DFT results

W3S5Se in Cm by PET-OMAD-S+D3(BJ) (machine-learned potential) → volume 17 Å³ per atom
(001)-oriented rock-salt aluminium nitride surface, t_film = 12.2 Å by DFT (PBE) → electron affinity 1.5 eV [observed: AlN (phase not stated): electron affinity = 1.9 eV (clean surface, approximate)]
(10-10)-oriented 4H-carborundum surface, 10.7 Å thick hydrogen-passivated film by DFT (r2SCAN) → calculated smallest direct gap 2.966 eV [observed: bulk SiC (3C, F-43m): smallest direct gap = 6.0 eV (298 K)]
CdHgS2 in Pca21, (100) surface, 10.8 Å film by DFT (PBE) → electron affinity 4.6 eV
Bi2Te3 in R-3m, sheet, 3 layers by PBE+D3(BJ) → mean distance to the nearest neighbour 3.099 Å, height between the outermost atoms 27.81 Å, mean spacing of the layers 10.14 Å
zirconium trialuminide in C2/m, Ta_{Zr}, 1/8 substitution by DFT (r2SCAN) → density of states within about 0.4 eV of the Fermi level 0.263 states/eV per atom
(11-20)-oriented ScInO3 surface in R3c, t_film = 8.1 Å by DFT (PBEsol) → mean distance to the nearest neighbour 2.040 Å, distance between the film's outermost nuclei 7.306 Å, shortest distance between two atoms 1.906 Å
PbCaO2 in Pmma, (100) surface, 9.8 Å film by DFT (PBE) → surface energy 0.3 J/m²
(11-20)-oriented CdZn4S5 surface in R3m, t_film = 7.7 Å by B3LYP+D4 → calculated band gap 3.6 eV [observed: CdZn4S5 (alloy, F-43m): band gap = 3.25 eV (film, 190 nm, optical absorption)]
(001)-oriented MnFe2Co2 surface in C2/m, t_film = 4.5 Å by DFT (PBE) → mean distance to the nearest neighbour 2.372 Å, distance between the film's outermost nuclei 3.371 Å, shortest distance between two atoms 2.346 Å
InGaAl2N4 in Cm, (010) surface, 8.1 Å film by DFT (r2SCAN) → calculated band gap 1.9 eV
boron nitride in P-6m2 by DFT-LDA → calculated band gap 4.2 eV [observed: optical gap = 6.04 eV (deep-UV cryogenic micro-photoluminescence of the exciton)]
(010)-oriented Zr2Ti2CrN5 surface in Immm, t_film = 4.4 Å by DFT (PBEsol) → net magnetic moment 0.2 μB per atom
(001)-oriented AgZr2 surface in I4/mmm, t_film = 12.1 Å by EAM (force field) → surface energy 2.0 J/m²
(11-20)-oriented CdSnTe3 surface in R3m, t_film = 4.4 Å by DFT (r2SCAN) → ionization potential 5.3 eV
TaNbO5 in P1 by DFT (PBEsol) → volume 13 Å³ per atom
WMoSe2Te2 in P3m1, Sb substituting for Te (site 2 of 4), 25% Sb by DFT (PBEsol) → calculated gap between filled and empty levels 0.000 eV
Sc4AlN5 in R-3m, C_{N} (site 3 of 3), 1/20 substitution by DFT (PBEsol) → lattice constant a 3.112 Å, lattice constant c 38.06 Å, mean distance from the doped site to its 6 nearest neighbours 2.240 Å, change in volume per atom 0.563 %
HfZnO3 in R32 by DFT (PBEsol) → lattice constant a 5.246 Å, lattice constant c 14.49 Å
NbRu2Al in Fm-3m, Ta substituting for Nb, 1 in 8 by DFT (r2SCAN) → substitution energy -0.3 eV
SnGe4Se2Te3 in Cm by DFT (PBEsol) → volume 25 Å³ per atom
(001)-oriented CoNiGeSi surface in P2_1/m, t_film = 5.9 Å by DFT (PBEsol) → density of states within about 0.2 eV of the Fermi level 0.673 states/eV per atom
InGa3As4 in Cm by HSE03 → calculated band gap 0.3 eV [observed: In0.25Ga0.75As (alloy, F-43m): band gap = 1.18 eV (film, strained on GaAs, optical measurement)]
Sb2O3 in Pccn, (001) surface, 5.4 Å film by PBEsol+D3(BJ) → ionization potential 5.9 eV
TiVO4 in Cmmm by DFT (PBEsol) → net magnetic moment 0.2 μB per atom
Zn2GeSiN4 in Pc by DFT (PBE) → volume 11 Å³ per atom
(0001)-oriented alpha-quartz silicon(IV) oxide surface in P3_121, t_film = 9.2 Å by PBE+D3 → electron affinity 4.7 eV [observed: SiO2 (amorphous): electron affinity = 0.9 eV (298 K)]
Cs2CdHgCl6 in Fm-3m by DFT (r2SCAN) → calculated band gap 1.1 eV
(11-20)-oriented SnGe2SeTe2 surface in P3m1, t_film = 6.3 Å by DFT (PBEsol) (remark: doubtful: it includes the strain energy of another functional's geometry) → surface energy 0.5 J/m²
WVS2Te2 in P3m1 by rSCAN → density of states within about 0.4 eV of the Fermi level 0.246 states/eV per atom, spin polarisation near the Fermi level -30.26 %, largest spin moment on one atom 0.926 μB
wurtzite InAs in P63mc, (10-10) surface, 15.1 Å film by DFT (r2SCAN) → ionization potential 5.1 eV [observed: InAs (F-43m): ionisation energy = 5.3 eV (photoemission threshold)]
antifluorite Mg2Ge in Fm-3m, (111) surface, 7.3 Å film by rSCAN → ionization potential 3.5 eV